Calculated properties

NiYSb in F-43m, cubic by r2SCAN meta-GGA -> mean atomic volume 21.1 Å³/atom [lab value: volume = 20.96 Å³/atom (diffraction)]